First-principles data

crystal & symmetry & system & measured & functional & remark & result \\
\hline
orthorhombic Ca$_{2}$TiSnO$_{6}$ & Pmm2 & - & - & PBEsol & without LO-TO splitting & highest optical phonon frequency at Γ 793 1/cm \\
tetragonal ordered Sc$_{0.5}$In$_{0.5}$N & P4/mmm & - & - & PBE & - & B$_{0}$ 177 GPa \\
trigonal VHfSSe$_{3}$ & P3m1 & - & - & r2SCAN+rVV10 & - & net magnetization 0.18 μ_B/atom \\
monoclinic ordered Ga$_{0.75}$Al$_{0.25}$Sb & Cm & - & - & PBE & - & calculated minimum vertical band gap 0.157 eV \\
orthorhombic ordered Hf$_{0.5}$Zr$_{0.25}$Ti$_{0.25}$O$_{2}$ & Amm2 & - & - & AM05 & - & calculated E$_{g}$ 2.79 eV \\
NaMnO2 & P-1 & -0.5% uniaxial strain along [001] & unstrained NaMnO2 (P-1): ordered moment = 2.92 μB (for Mn, neutron powder diffraction) & HSE03 & - & maximum spin magnetic moment on a single atom 3.296 Bohr magnetons \\
Sr2ZrRuO6 & I4/m & +2% biaxial strain in the (001) plane & - & LDA & - & electronic DOS in a window of about ±0.2 eV centered on the Fermi energy 0.322 states/eV per atom; near-E$_{F}$ spin polarization -63.82 %; maximum spin magnetic moment on a single atom 1.381 Bohr magnetons \\
tetragonal In$_{2}$GaPAs$_{2}$ & P-4m2 & - & - & PBEsol & - & B$_{0}$ 63 GPa \\
InAlSb2 & P3m1 & - & - & r2SCAN+D3(BJ) & - & polycrystalline shear modulus in the Voigt-Reuss-Hill approximation 26.79 GPa; Young's modulus (Voigt–Reuss–Hill average) 68.48 GPa; elastic stiffness c11 90.95 GPa; elastic stiffness c12 36.39 GPa; elastic stiffness c13 25.45 GPa \\
tetragonal ordered SrTi$_{0.5}$Zr$_{0.5}$O$_{3}$ & P4/mmm & - & - & PBEsol & - & volume per atom 13.0 A^3/atom \\
rhombohedral SbScSe$_{2}$Te & R3m & at the lattice parameters of SbGaSe$_{2}$Te & - & PBE+D3(BJ) & - & average nearest-neighbor distance 2.781 Å; ⟨d⟩ from the Sc site to its 6 NNs 2.805 Å \\
Ba2TiSnO6 & Pmm2 & - & - & PBEsol & - & E$_{form}$ -2.76 eV/atom \\
orthorhombic FeB$_{4}$ & - & at a pressure of 5 GPa & - & PBEsol & - & maximum first-shell bond length around iron 2.218 Å; ΔV/V -1.695 % \\
rhombohedral ordered Cd$_{0.6}$Zn$_{0.4}$S$_{0.6}$Se$_{0.4}$ & R3m & -4.5% uniaxial deformation along [1-100] & - & Stillinger-Weber (force field) & - & volume per atom 23.5 A^3/atom \\
rhombohedral TaCoAl$_{10}$ & R-3 & under biaxial strain of -2.4% in the (0001) plane & - & EAM (force field) & doubtful: it relaxed to a cell whose proportions differ from the given one's by over 8% & volume per atom 15.8 A^3/atom \\
MoSTe & P63mc & - & - & HSEsol & - & calculated minimum vertical band gap 1.832 eV \\